Simulation summary

1. Sn₃PbSe₄ (space group Cmmm, No. 65): MACE-MPA-0 (machine-learned potential) E_form -0.5 eV atom⁻¹
2. AuAgSr₂PSb (space group Cm, No. 8): BLYP (remark: doubtful: it includes the strain energy of another functional's geometry) E_form -0.8 eV atom⁻¹
3. SrO (space group P6₃/mmc, No. 194), P63/mmc starting geometry: HSE06 (remark: doubtful: it includes the strain energy of another functional's geometry) E_form -2.7 eV atom⁻¹; vs experiment: SrO (Fm-3m): formation enthalpy -592 kJ/mol (298 K, Kubaschewski thermochemical tables)
4. Nb₂HfN₃ (space group P6̄m2, No. 187): PET-MAD-S 1.6 (machine-learned potential) E_form -1.5 eV atom⁻¹
5. Zn₃RuCa₂ (space group R3̄m, No. 166): TPSS E_form -0.2 eV atom⁻¹
6. RhRuTi₂ (space group Fm3̄m, No. 225): SCAN E_form -0.9 eV atom⁻¹
7. Ga₂Tl₂S₃Se (space group Cm, No. 8): MS-B86bl (remark: doubtful: it includes the strain energy of another functional's geometry) E_form -0.5 eV atom⁻¹
8. Hg₃La₂Ca (space group P4/mmm, No. 123): r2SCAN+SOC E_form -0.7 eV atom⁻¹
9. RhBaPO₆ (space group P312, No. 149): HSE06 E_form -1.8 eV atom⁻¹
10. Al₃Pd₂La (space group P6/mmm, No. 191): LDA E_form -0.9 eV atom⁻¹
11. BiCdBaK₂Sb (space group I2₁2₁2₁, No. 24): optB88-vdW E_form -0.6 eV atom⁻¹
12. AgCuAu₆Sc₄ (space group I4mm, No. 107): SCAN (remark: doubtful: it includes the strain energy of another functional's geometry) E_form -0.9 eV atom⁻¹
13. LaBa₂AsO₆ (space group C2/m, No. 12): r2SCAN E_form -2.8 eV atom⁻¹
14. Zr₂Ag₄Se₃S₃ (space group Cm, No. 8): HSE06 E_form -0.9 eV atom⁻¹
15. SrCu2 (space group I41/amd): r2SCAN+SOC E_form 0.0 eV atom⁻¹
16. CuIrBa₂ (space group Amm2, No. 38): AM05 E_form 0.0 eV atom⁻¹